Calculated properties

When tetragonal AgCsF$_{2}$ [P4/mmm] is calculated with DFT-PBE, the enthalpy of formation is -1.64 eV/atom. When rhombohedral N$_{2}$SnZn [R3m] is calculated with PET-OMAD-S (machine-learned potential), the enthalpy of formation is 0.02 eV/atom. When monoclinic ClO$_{4}$PY$_{4}$ [P2/m] is calculated with DFT-PBE, the enthalpy of formation is -3.03 eV/atom. We ran PET-OMat-S (machine-learned potential) on hunchunite (Au$_{2}$Pb) and found that its enthalpy of formation is -0.09 eV/atom. In the lab, it shows a formation enthalpy of -9.3 kJ/mol (298 K, drop solution calorimetry in liquid lead).